Computed values

| Crystal | Symmetry | experiment | Method | Volume after relaxation with a machine learning potential [Å3/atom] | Formation energy from a machine learning potential at its own optimized geometries [eV/atom] | Formation energy with respect to competing phases, with relaxations and energies from the same ML interatomic potential [meV per atom] |
|---|---|---|---|---|---|---|
| CaInN | #63 | - | the learned potential PET-MAD, at its own relaxed structure and not DFT's | 19.23 | -0.610 | 131 |
| Mg2Au | P4/nmm | Mg2Au (Pnma): volume = 18.99 Å³/atom (diffraction) | the learned potential PET-MAD, at its own relaxed structure and not DFT's | 19.85 | -0.451 | 70 |